tetragonal CrCoB$_{2}$ (I-4m2) / PBE / bulk modulus K: 302 GPa
tetragonal PrAlSi (I4$_{1}$md), nonmagnetic calculation / PBE / elastic shear modulus: 60 GPa / tensile modulus: 144 GPa
monoclinic Ho$_{2}$(BF$_{4}$)$_{3}$F$_{3}$ (C2) / HSE06 / mass per unit volume: 4.01 g cm⁻³ / decomposition energy ΔE$_{d}$ (compound minus competing phases): 48 meV/atom
tetragonal Pd$_{3}$As (I-4) / PBE / mass per unit volume: 10.44 g cm⁻³ / decomposition energy ΔE$_{d}$ (compound minus competing phases): -25 meV/atom / E$_{coh}$: 3.88 eV per atom / D(E$_{F}$): 0.41 per eV per atom; vs measured: density = 10.91 g/cm³ (Fe3P type, X-ray density)
CePdBi (F-43m) / r²SCAN / average volume per atom: 27 Å3/atom
triclinic Ca$_{4}$TiN$_{4}$ (P-1) / HSE06 / calculated minimum direct band gap: 2.63 eV / mass per unit volume: 3.12 g cm⁻³ / decomposition energy ΔE$_{d}$ (compound minus competing phases): -52 meV/atom
cubic Tm$_{2}$CuIn (Fm-3m) / r²SCAN / mass per unit volume: 9.42 g cm⁻³ / decomposition energy ΔE$_{d}$ (compound minus competing phases): 67 meV/atom / D(E$_{F}$): 0.51 per eV per atom
tetragonal indium monotelluride (I4/mcm) / r²SCAN / mass per unit volume: 6.04 g cm⁻³ / decomposition energy ΔE$_{d}$ (compound minus competing phases): 93 meV/atom / E$_{coh}$: 2.72 eV per atom; vs measured: density = 6.29 g/cm³ (298 K)
orthorhombic CeOsIr (Imma) / r²SCAN / magnetic moment: 0.0 μ_B/atom
orthorhombic Lu$_{4}$Os$_{3}$Ga$_{5}$ (Amm2) / PBE / formation enthalpy: -0.5 eV per atom
rhombohedral YAgS$_{2}$ (R-3m) / PBEsol / average volume per atom: 20 Å3/atom
orthorhombic Ba$_{2}$BiInTe$_{5}$ (Cmc2$_{1}$) / r2SCAN+rVV10 / formation enthalpy: -1.2 eV per atom
tetragonal CaAc$_{2}$Sb$_{4}$ (P-4m2) / PBE / calculated band gap: 0.0 eV
BeBrF (P-62m) / r2SCAN+rVV10 / average volume per atom: 19 Å3/atom
LiFeAs (P-62m) / PBE / average volume per atom: 15 Å3/atom; vs measured: LiFeAs (P4/nmm): volume = 14.94 Å³/atom (100 K, diffraction)
cubic ZrMnSb (F-43m) / r²SCAN / mass per unit volume: 7.04 g cm⁻³ / decomposition energy ΔE$_{d}$ (compound minus competing phases): 243 meV/atom / E$_{coh}$: 4.12 eV per atom / D(E$_{F}$): 0.72 per eV per atom
tetragonal Ba$_{5}$PHF$_{8}$ (P4mm) / GW (G0W0 from HSE06) / calculated band gap: 4.0 eV
YReB4 (Pbam) / r²SCAN / average volume per atom: 10 Å3/atom
trigonal LaCrTeO$_{6}$ (P312) / r2SCAN+U / site magnetic moment (max.): 2.43 μB / J$_{s}$: 0.00 T / energy gain of the FM state over the most stable alternative spin configuration: -5 meV per magnetic atom
cubic Lu$_{3}$GeB (Pm-3m) / r²SCAN / elastic shear modulus: 65 GPa / tensile modulus: 152 GPa
cubic Cs$_{2}$LiIrF$_{6}$ (Fm-3m) / HSE06 / calculated band gap: 4.4 eV
Cs2LiLaI6 (Fm-3m) / PBE / mass per unit volume: 4.16 g cm⁻³ / decomposition energy ΔE$_{d}$ (compound minus competing phases): 14 meV/atom / E$_{coh}$: 3.02 eV per atom; vs measured: Cs2LiLaI6 (elpasolite, Fm-3m): density = 4.3 g/cm³ (approximate value, Ce-doped)
hexagonal BaMo$_{3}$Se$_{3}$ (P6$_{3}$/m) / r²SCAN / elastic shear modulus: 33 GPa / tensile modulus: 83 GPa
tetragonal manganese nickel nitride (P4/mmm) / r²SCAN / site magnetic moment (max.): 3.40 μB / J$_{s}$: 1.00 T / magnitude of the spin polarization at the Fermi level: 4 % / energy gain of the FM state over the most stable alternative spin configuration: -129 meV per magnetic atom